Calculated properties

When Mn6ZnGeC2 (P4/mmm) is calculated with LAK, the net magnetic moment is 1.6 μB/atom. We ran DFT-PBE on HfVTi2O8 (Cmm2) and found that its net magnetic moment is 0.1 μB/atom. When MgCdCu2O4 (Pm) is calculated with DFT-PBEsol (remark: doubtful: the cell may not be fully relaxed), the net magnetic moment is 0.2 μB/atom. We ran DFT-PBEsol on Mn2IrCo (C2/m) (remark: not the ground state; doubtful) and found that its net magnetic moment is 0.2 μB/atom. When FeB-type MnB (Pnma) is calculated with DFT-PBE, the net magnetic moment is 0.9 μB/atom. Measurements on MnB (Pnma) find a saturation moment per atom of 0.96 μB (extrapolated to 0 K). When CoAgCu2 (R3m) is calculated with DFT-PBE, the net magnetic moment is 0.4 μB/atom. When K3NaCuCl6 (R-3m) is calculated with DFT-r2SCAN, the net magnetic moment is 0.1 μB/atom. We ran r²SCAN+rVV10 on 1T-vanadium(IV) telluride (P-3m1) (+3% uniaxial strain along [0001], other dimensions held) and found that its net magnetic moment is 0.4 μB/atom. We ran r²SCAN+rVV10 on Y3TiO6 (P-62m) (-1% biaxial strain in the (0001) plane) and found that its net magnetic moment is 0.1 μB/atom. When CrGeTe3 (chromium germanium tritelluride) (R-3) (on the lattice of CrSiTe3) is calculated with TASK, the net magnetic moment is 0.6 μB/atom. Experiment gives CrGeTe3 (R-3) a net moment of 0.6 μB/atom (roughly, at 2 K, by SQUID magnetometry, on a single crystal). When CrMn3P4O16 (Pm) is calculated with DFT-r2SCAN, the net magnetic moment is 0.6 μB/atom. When BiMn2VO7 (Cm) (+1% biaxial strain in the (001) plane) is calculated with DFT-PBE, the net magnetic moment is 0.7 μB/atom. We ran PBE+U on Ba3BVO7 (P6_3mc) and found that its net magnetic moment is 0.0 μB/atom. We ran PBE+U on Rb2NaVO4 (P2_1/m) and found that its net magnetic moment is 0.0 μB/atom. When Fe2P (diiron phosphide) (Fm-3m) (on the lattice of Ir2P) is calculated with DFT-r2SCAN, the net magnetic moment is 2.0 μB/atom. In experiments on unstrained Fe2P (hexagonal Fe2P type, P-62m), the saturation moment per atom is 0.9567 μB (magnetisation). When MgCo7O8 (P3m1) (+1.5% uniaxial strain along [0001], other dimensions held) is calculated with PBEsol+U (remark: not the ground state), the net magnetic moment is 1.3 μB/atom. When LaCrCo4 (Immm) is calculated with DFT-PBE, the net magnetic moment is 1.2 μB/atom. We ran PBE+U on NaCo2BiO4 (P4/nmm) and found that its net magnetic moment is 0.0 μB/atom. When ZnMnTe2 (Pmmm) is calculated with DFT-PBEsol, the net magnetic moment is 0.0 μB/atom. We ran DFT-r2SCAN on Pb2CuTeO6 (I4/m) (-1% biaxial strain in the (001) plane) and found that its net magnetic moment is 0.1 μB/atom. We ran DFT (LDA) on MnCoFe2 (C2/m) (+3.38% shear strain between [100] and [010]) and found that its net magnetic moment is 0.0 μB/atom. When CaPdCoP2 (I-4m2) is calculated with optB88-vdW, the net magnetic moment is 0.0 μB/atom. We ran DFT (LDA) on BiNiO3 (bismuth nickel oxide) (R3c) (spins ferromagnetic) (remark: doubtful) and found that its net magnetic moment is 0.1 μB/atom. We ran DFT (LDA) on IrCo (R-3m) (+3.6% uniaxial strain along [11-20], other dimensions held) and found that its net magnetic moment is 0.0 μB/atom.